Simulation summary

RuNi₃Pt₂ (P3m1, #156) was studied in PET-OMat-S (machine-learned potential), where its GH equals 91.17 GPa, its Young's modulus (Voigt–Reuss–Hill average) equals 241.2 GPa, its single-crystal elastic constant C11 equals 395.5 GPa, its single-crystal elastic constant C12 equals 176.3 GPa, its single-crystal elastic constant C13 equals 138.4 GPa and its single-crystal elastic constant C33 equals 355.5 GPa.
Within DFT (r2SCAN), Sr₅PbSe₆ (P-31m, #162) (same cell size and shape as Sr₅PbTe₆) is found to have a GH of 15.48 GPa, a Young's modulus (Voigt–Reuss–Hill average) of 35.66 GPa, a single-crystal elastic constant C11 of 41.34 GPa, a single-crystal elastic constant C12 of 8.75 GPa and a single-crystal elastic constant C13 of -1.68 GPa.
K₂PdH₃Cl (Amm2, #38) was studied in DFT-PBEsol, where its GH equals 9.65 GPa, its Young's modulus (Voigt–Reuss–Hill average) equals 23.01 GPa, its median of the optical transition energies equals 6.015 eV, its isotropic Poisson ratio (VRH) equals 0.192 and its longitudinal sound speed in the polycrystalline material equals 2.983 km s⁻¹.
Zr₇Cr₆ (R-3m, #166) was studied in MACE-MPA-0 (machine-learned potential), where its GH equals 27.83 GPa, its Young's modulus (Voigt–Reuss–Hill average) equals 76.91 GPa, its single-crystal elastic constant C11 equals 155.7 GPa, its single-crystal elastic constant C12 equals 112.8 GPa, its single-crystal elastic constant C13 equals 73.72 GPa and its single-crystal elastic constant C33 equals 149.2 GPa.
InB₃SbAs₃ (P1, #1) was studied in PET-OMat-S (machine-learned potential), where its GH equals 55.63 GPa, its Young's modulus (Voigt–Reuss–Hill average) equals 137.3 GPa, its isotropic Poisson ratio (VRH) equals 0.234, its empirically predicted hardness HV equals 8.400 GPa, its longitudinal sound speed in the polycrystalline material equals 5.372 km s⁻¹ and its speed of sound (shear waves, polycrystal) equals 3.166 km s⁻¹.
Within EAM (force field), Ta₇Cu₆ (R-3m, #166) is found to have a GH of 29.93 GPa, a Young's modulus (Voigt–Reuss–Hill average) of 83.53 GPa, a single-crystal elastic constant C11 of 209.2 GPa, a single-crystal elastic constant C12 of 118.3 GPa, a single-crystal elastic constant C13 of 85.97 GPa and a single-crystal elastic constant C33 of 201.8 GPa.
V₆GaN (R-3, #148) was studied in MACE-MPA-0 (machine-learned potential), where its GH equals 24.56 GPa, its Young's modulus (Voigt–Reuss–Hill average) equals 69.37 GPa, its single-crystal elastic constant C11 equals 200.8 GPa, its single-crystal elastic constant C12 equals 103.6 GPa, its single-crystal elastic constant C13 equals 90.90 GPa and its single-crystal elastic constant C33 equals 210.2 GPa.
Within EAM (force field), CoNi₄Pd₃ (Cmmm, #65) is found to have a GH of 52.11 GPa, a Young's modulus (Voigt–Reuss–Hill average) of 140.5 GPa, an isotropic Poisson ratio (VRH) of 0.348, a longitudinal sound speed in the polycrystalline material of 4.716 km s⁻¹, a speed of sound (shear waves, polycrystal) of 2.274 km s⁻¹ and a Debye temperature (elastic) of 326.8 K.
CuAg4 (Immm) was studied in SevenNet-l3i5 (machine-learned potential), where its GH equals 20.98 GPa, its Young's modulus (Voigt–Reuss–Hill average) equals 58.75 GPa, its isotropic Poisson ratio (VRH) equals 0.400, its longitudinal sound speed in the polycrystalline material equals 3.603 km s⁻¹, its speed of sound (shear waves, polycrystal) equals 1.469 km s⁻¹ and its Debye temperature (elastic) equals 192.9 K.
Within SevenNet-0 (machine-learned potential), BeCu₂PbTe₄ (Ama2, #40) is found to have a GH of 9.88 GPa, a Young's modulus (Voigt–Reuss–Hill average) of 27.60 GPa, a highest Γ-point phonon frequency of the simulation cell of 384.2 1/cm, an energy per atom referenced to the I-4 atomic arrangement of 5.136 meV per atom, an isotropic Poisson ratio (VRH) of 0.397 and a longitudinal sound speed in the polycrystalline material of 3.068 km s⁻¹.
Within PET-OMat-S (machine-learned potential), Ce2AsCl2I (P4mm) is found to have a GH of 16.57 GPa, a Young's modulus (Voigt–Reuss–Hill average) of 44.44 GPa, a single-crystal elastic constant C11 of 66.54 GPa, a single-crystal elastic constant C12 of 35.01 GPa, a single-crystal elastic constant C13 of 30.36 GPa and a single-crystal elastic constant C33 of 97.72 GPa.
Ni5PdIn9 (P31m) was studied in PET-OMat-S (machine-learned potential), where its GH equals 42.65 GPa, its Young's modulus (Voigt–Reuss–Hill average) equals 110.6 GPa, its single-crystal elastic constant C11 equals 135.8 GPa, its single-crystal elastic constant C12 equals 66.63 GPa, its single-crystal elastic constant C13 equals 57.43 GPa and its single-crystal elastic constant C33 equals 185.0 GPa.
Within DFT-PBEsol, ordered HgS₀.₂₅Se₀.₇₅ (P3m1, #156) is found to have a GH of 14.16 GPa, a Young's modulus (Voigt–Reuss–Hill average) of 38.97 GPa, a single-crystal elastic constant C11 of 72.44 GPa, a single-crystal elastic constant C12 of 46.31 GPa, a single-crystal elastic constant C13 of 37.90 GPa and a single-crystal elastic constant C33 of 85.03 GPa.
Within PET-OMat-S (machine-learned potential), LuScTl₂Se₄ (P2/m, #10) is found to have a GH of 23.84 GPa, a Young's modulus (Voigt–Reuss–Hill average) of 60.09 GPa, an isotropic Poisson ratio (VRH) of 0.260, a longitudinal sound speed in the polycrystalline material of 3.214 km s⁻¹, a speed of sound (shear waves, polycrystal) of 1.830 km s⁻¹ and a Debye temperature (elastic) of 200.5 K.
wurtzite HgSe (P6₃mc, #186) was studied in SOGGA, where its GH equals 13.87 GPa, its Young's modulus (Voigt–Reuss–Hill average) equals 38.26 GPa, its single-crystal elastic constant C11 equals 72.80 GPa, its single-crystal elastic constant C12 equals 47.10 GPa, its single-crystal elastic constant C13 equals 38.03 GPa and its single-crystal elastic constant C33 equals 83.21 GPa. Measurements on HgSe (F-43m) find a shear modulus of 14.8 GPa (isotropic average of measured elastic constants).
TlScO₂ (Ima2, #46) was studied in MACE-MPA-0 (machine-learned potential), where its GH equals 13.76 GPa, its Young's modulus (Voigt–Reuss–Hill average) equals 37.20 GPa, its isotropic Poisson ratio (VRH) equals 0.351, its longitudinal sound speed in the polycrystalline material equals 3.129 km s⁻¹, its speed of sound (shear waves, polycrystal) equals 1.498 km s⁻¹ and its Debye temperature (elastic) equals 187.8 K.
Ag3TiF7 (R3m) was studied in PET-MAD-S 1.6 (machine-learned potential), where its GH equals 18.02 GPa, its Young's modulus (Voigt–Reuss–Hill average) equals 49.56 GPa, its single-crystal elastic constant C11 equals 89.11 GPa, its single-crystal elastic constant C12 equals 48.72 GPa, its single-crystal elastic constant C13 equals 54.81 GPa and its single-crystal elastic constant C33 equals 102.3 GPa.
Pb₃SSeTe (P3m1, #156) was studied in DFT-PBEsol, where its GH equals 29.56 GPa, its Young's modulus (Voigt–Reuss–Hill average) equals 74.61 GPa, its isotropic Poisson ratio (VRH) equals 0.262, its longitudinal sound speed in the polycrystalline material equals 3.343 km s⁻¹ and its speed of sound (shear waves, polycrystal) equals 1.898 km s⁻¹.
Within PET-OMat-S (machine-learned potential), Pd6CoSi7 (P4/mmm) is found to have a GH of 18.57 GPa, a Young's modulus (Voigt–Reuss–Hill average) of 53.68 GPa, a single-crystal elastic constant C11 of 197.6 GPa, a single-crystal elastic constant C12 of 141.6 GPa, a single-crystal elastic constant C13 of 153.0 GPa and a single-crystal elastic constant C33 of 194.4 GPa.
Within r2SCAN+rVV10, SnPtS₄ (C2/m, #12) is found to have a GH of 29.45 GPa, a Young's modulus (Voigt–Reuss–Hill average) of 72.79 GPa and an isotropic Poisson ratio (VRH) of 0.236.
Within EAM (force field), Ag8Al (I4/mmm) is found to have a GH of 29.87 GPa, a Young's modulus (Voigt–Reuss–Hill average) of 81.49 GPa, a single-crystal elastic constant C11 of 151.5 GPa, a single-crystal elastic constant C12 of 60.10 GPa, a single-crystal elastic constant C13 of 88.83 GPa and a single-crystal elastic constant C33 of 121.7 GPa.
Sc2LiCu2 (I4/mmm) (on the lattice of Sc2PtCu2) was studied in MACE-MPA-0 (machine-learned potential), where its GH equals 30.61 GPa, its Young's modulus (Voigt–Reuss–Hill average) equals 80.57 GPa, its single-crystal elastic constant C11 equals 101.5 GPa, its single-crystal elastic constant C12 equals 64.03 GPa, its single-crystal elastic constant C13 equals 58.36 GPa and its single-crystal elastic constant C33 equals 93.84 GPa.
Within PET-MAD-S 1.6+D3(BJ) (machine-learned potential), C₄H₅BrAtN₃ (P-1, #2) is found to have a GH of 5.89 GPa, a Young's modulus (Voigt–Reuss–Hill average) of 14.93 GPa and an isotropic Poisson ratio (VRH) of 0.267.
Within PET-OMat-S (machine-learned potential), Mg₂Hg₃S₄Se (I-4m2, #119) is found to have a GH of 16.76 GPa, a Young's modulus (Voigt–Reuss–Hill average) of 45.13 GPa, a single-crystal elastic constant C11 of 77.53 GPa, a single-crystal elastic constant C12 of 27.94 GPa, a single-crystal elastic constant C13 of 42.69 GPa and a single-crystal elastic constant C33 of 59.36 GPa.